Simulation summary

AuAgLa$_{4}$Ge$_{4}$ (space group Cm), on the lattice of La4AgAuSi4 by PBEsol => density of electronic states g(E) within roughly 0.2 eV on either side of the Fermi level 0.708 states/eV per atom
V$_{2}$OH$_{2}$F$_{2}$ (space group C2/c), +2.4% shear strain between [010] and [001] by r²SCAN => magnetic moment per atom 0.57 μB/atom
ThK$_{4}$Se$_{4}$ (space group C2/m) by PBEsol => lowest optical phonon frequency at Γ (imaginary shown as negative) 58.01 cm^-1, mean clamped-ion dielectric constant 4.072, mean long-wavelength refractive index 2.018
AlGa$_{2}$As$_{3}$ (space group Cmc2$_{1}$), -1.5% uniaxial strain along [100] by OFR2 => calculated bandgap energy 1.02 eV
Co$_{2}$W (space group C2/m), at 3 GPa by PBEsol => volume 11.7 Å3/atom
Al$_{3}$Ni$_{3}$Si (space group R-3m) by PBEsol+DMFT => largest long-lived d-shell local moment in the paramagnetic state 0.025 μ_B, maximum instantaneous local moment of a d shell 0.928 μ_B, QP mass enhancement 1.097
HgZnRb$_{2}$F$_{6}$ (space group Fm-3m) by PBEsol => Voigt–Reuss–Hill shear modulus 21.62 GPa, Young's modulus (Voigt–Reuss–Hill average) 58.62 GPa, C$_{11}$ 108.3 GPa, C$_{12}$ 47.49 GPa, C$_{44}$ 17.15 GPa, VRH Poisson's ratio 0.356
Y$_{3}$As$_{4}$ (space group I-43d) by HSEsol => density of electronic states g(E) within roughly 0.4 eV on either side of the Fermi level 0.521 states/eV per atom
C15 Ir$_{2}$Np by HSE06 => calculated bandgap energy 0.00 eV [expt.: band gap 0 eV (a metal, no gap)]
Ag2UF6 (space group P-62m) by GAM (remark: without LO-TO splitting) => highest Γ-point phonon frequency 424 cm^-1
IrF$_{4}$ (iridium tetrafluoride) (space group Fdd2), at 5 GPa by SCAN+rVV10 => magnetic moment per atom 0.20 μB/atom
NbTaSr$_{2}$N$_{2}$O$_{4}$ (space group P4cc), at 2.5 GPa by HSE06 => relative volume change -1.862 %